DFT results

compound	symmetry	system	method	remark	result	expt.
Cs$_7$AgSn$_8$I$_8$O$_{48}$	No. 143	-	r2SCANh	-	enthalpy of formation -1.1 eV per atom	-
ZnSe (zinc monoselenide)	-	(1 1 0)-oriented surface	r2SCAN+rVV10	-	electron affinity χ from a semilocal functional 4.06 eV; semilocal ionisation potential IP = E$_{vac}$ − E$_V$ 5.93 eV	electron affinity 4.12 eV ((110) face, photoemission ionisation energy minus band gap), ionisation energy 6.82 eV ((110) face)
Sr$_2$MnAlO$_5$	No. 46	-	SCAN	-	net magnetic moment μ 0.0 μ_B/atom	-
Na$_2$BaO$_2$(0001) surface	No. 164	-	HSE06, as a correction to r2SCAN	edges about 0.4 eV deeper on a face of like energy	IP (HSE06, most stable facet) 3.47 eV; EA (HSE06) -0.76 eV	-
NbPt$_{12}$Ga$_3$	No. 123	-	DFT-r2SCAN	-	cell volume per atom 15 A^3/atom	-
Ni6RuPt5	P4/mmm	-	DFT-r2SCAN	-	enthalpy of formation -0.1 eV per atom	-
Cd$_{29}$In$_2$Se$_{24}$S$_8$	No. 111	-	r2SCAN+rVV10	-	enthalpy of formation -0.7 eV per atom	-
CaSnS$_2$	No. 166	hydrogen at an interstitial site ($\mathrm{H_{i}}$)	r2SCAN+rVV10, against HSE06's band edges	-	donor CTL below the CB minimum 1.23 eV; acceptor charge transition level referenced to the VBM 0.57 eV; distance of the deepest charge transition level from the closer band edge 0.57 eV	-
ZrMo3O8	P-3m1	-	DFT-r2SCAN	-	enthalpy of formation -2.5 eV per atom	-
Al$_4$AsP$_3$	No. 10	-	DFT-r2SCAN	-	density 2.70 g/cm³; E$_{coh}$ per atom 4.10 eV per atom	-
KCo$_2$O$_4$	No. 59	-	r2SCAN+U	-	enthalpy of formation -1.3 eV per atom	-
Th$_2$CAs	No. 166	element: C	DFT-r2SCAN	-	average C 1s screening shift -1.52 eV	-
CuInTiS4	P4122	-	r2SCAN+rVV10	-	bulk modulus K 90 GPa	-
LuI$_2$(01$\bar{1}$3) surface	No. 164	-	r2SCAN+D4	perhaps lowered by a distortion	E$_{surf}$ 0.2 J m⁻²	-
Ba$_2$CuHfPO$_3$	No. 129	-	r2SCAN+rVV10	-	bulk modulus K 112 GPa	-
TlSmMo2O8	P4/nnc	-	DFT-r2SCAN	4f moments left out	net magnetic moment μ 0.0 μ_B/atom	-
CuScW$_2$O$_8$	No. 15	-	DFT-r2SCAN	-	modulus of elasticity in shear 53 GPa; Young's modulus E 142 GPa	-
BaAg2SiS4	I-42m	-	DFT-HSE06	-	calculated smallest direct gap 2.63 eV; bandgap calculated with spin–orbit coupling (SOC) 2.05 eV; density 4.55 g/cm³; E$_{hull}$ (compound itself excluded from the hull) -34 meV per atom	smallest direct gap 2.7 eV (powder, diffuse reflectance), band gap 2.2 eV (powder, diffuse reflectance)
MgHgZn$_2$Te$_4$	No. 82	-	r2SCAN+rVV10	-	bulk modulus K 46 GPa	-
DyY3S6	P21/m	-	r2SCAN+rVV10	4f levels left out	calculated band gap 0.9 eV	-
CaTb$_3$Y$_{12}$N$_{16}$	No. 123	-	DFT-r2SCAN	-	cell volume per atom 15 A^3/atom	-
FeSn$_{22}$SbO$_{48}$	No. 35	-	DFT-r2SCAN	the magnetic order is undecided	largest site-resolved magnetic moment 3.98 μ_B; saturation magnetisation μ_0M_s 0.07 T; ferromagnetic stabilization energy relative to the lowest competing magnetic order 0.0 meV per magnetic atom	-
ScHf$_3$N$_4$	No. 221	-	DFT (LDA)	-	bulk modulus K 287 GPa	-
Ti5Ru2O2	I4/mmm	-	DFT-r2SCAN	-	density 6.97 g/cm³; E$_{coh}$ per atom 6.26 eV per atom; D(E$_F$) 0.217 per eV per atom	-